AgCu (P3m1), -1.5% biaxial strain in the (11-20) plane | r2SCAN | mean density of states in a window of roughly ±0.2 eV centred on EF: 0.271 states/eV per atom | average Fermi velocity: 11.80 10⁵ m/s | average in-plane stress (tensile positive): -2.465 GPa
Li3SbO4 (Pmn2_1) | PET-OMAD-S (machine-learned potential) | Voigt–Reuss–Hill shear modulus: 30.79 GPa | E_VRH: 78.81 GPa | Voigt-Reuss-Hill Poisson ratio ν_VRH: 0.280 | longitudinal sound speed in the polycrystalline material: 5.176 km s⁻¹ | isotropic aggregate VS: 2.863 km s⁻¹ | Debye temperature from elastic wave velocities: 421.8 K
Cu7InO4 (P2/m) | HSEsol | theoretical energy band gap: 0.67 eV
AlGa3In2P6 (Cm), at 6 GPa | LDA | mean atomic volume: 18.3 Å³/atom
LiCrAsBr (P3m1) | revPBE | magnetization M: 0.75 Bohr magnetons per atom
Tl2TeCl6 (Fm-3m), +1% uniaxial strain along [001] | PBEsol | electron effective mass: 0.43 m_e
Ta3Si (P4_2/n), -0.8% uniaxial strain along [001] | PBEsol | mean density of states in a window of roughly ±0.4 eV centred on EF: 0.596 states/eV per atom | ΔE vs. the undeformed cell: 0.880 meV atom⁻¹ | uniaxial stress (tension positive): -1.966 GPa
ordered HfS0.5Se1.5 (C2) | LAK | electron effective mass: 1.10 m_e
Sr2SnTiO6 (Pmm2) | PBE | electron effective mass: 0.41 m_e
ordered Sc0.75Ga0.25N (R-3m) | PBEsol | ρ: 5.055 g cm⁻³ | average nearest-neighbor distance: 2.195 Å | cell length a: 3.133 Å | lattice constant c: 30.21 Å | mean bond length between the Ga site and its 6 nearest neighbours: 2.160 Å
SnZnO3 (R32), -1.2% biaxial strain in the (0001) plane | LDA | theoretical minimum direct band gap: 1.024 eV [experiment: unstrained SnZnO3 (R-3): optical gap 3.7 eV (at an unstated temperature, by optical absorption)]
ordered Ta0.5Nb0.5Cr2 (F-43m), +2% biaxial strain in the (001) plane | r2SCAN | mean density of states in a window of roughly ±0.2 eV centred on EF: 0.867 states/eV per atom
SnC (Fm-3m) | PW91 (remark: without LO-TO splitting) | maximum zone-center phonon frequency (no LO-TO splitting): 180 cm⁻¹
TaC (P6_3/mmc) | PBEsol | ρ: 12.41 g cm⁻³ | average nearest-neighbor distance: 2.131 Å | cell length a: 3.690 Å | lattice constant c: 4.376 Å | mean bond length between the Ta site and its 4 nearest neighbours: 2.145 Å [experiment: TaC (cubic, Fm-3m): density 14.5 g/cm³ (293 K)]
SnNaP (P6_3mc), +2% biaxial strain in the (10-10) plane | PBE | lattice constant c: 11.98 Å | ρ: 3.533 g cm⁻³ | average nearest-neighbor distance: 2.745 Å | minimum distance from Na to its nearest neighbors: 2.980 Å | longest Na bond length in the first coordination shell: 2.998 Å | lattice strain Δd/d0 of the (10-10) planes: -0.786 % [experiment: unstrained SnNaP (P63mc): a = 3.882, c = 11.68 Å (298 K, powder XRD)]
W3GeO8 (Pmmm) | PET-MAD-S 1.6 (machine-learned potential) | mean atomic volume: 10.7 Å³/atom
Cd5Hg3S7Se (R3m), +4.5% uniaxial strain along [0001] | Stillinger-Weber (force field) | ΔE vs. the undeformed cell: 14.89 meV atom⁻¹ | uniaxial stress (tension positive): 4.220 GPa
MnLi2O2F (Cc), +2% biaxial strain in the (001) plane | HSEsol | largest atomic spin magnetic moment: 3.766 Bohr magnetons
ordered Ge0.5Si2.5N4 (I-4), at 12 GPa | LDA | mean electronic dielectric constant ε∞: 4.760 | directionally averaged long-wavelength refractive index: 2.182 | signed birefringence (nε − nω): -0.002
ZnMg2O3 (I4/mmm), +1.6% biaxial strain in the (001) plane, other dimensions held | PBEsol | electron effective mass: 0.28 m_e
NbTaO5 (Pm) | PBEsol (remark: doubtful) | directional harmonic mean hole mass ⟨1/mh*⟩⁻¹: 2.191 m_e
Zr2GeSiO8 (I-4), +2% biaxial strain in the (100) plane | HSE06@PBE | theoretical energy band gap: 5.82 eV
ZnIrNiSi (F-43m), at 6 GPa | PET-OMat-S (machine-learned potential) | min. optical phonon freq. at Γ (imag. as negative): 141.5 cm⁻¹
CaBe2Ge2-type Pt2SrAs2 | MACE-MPA-0 (machine-learned potential) | mean atomic volume: 20.5 Å³/atom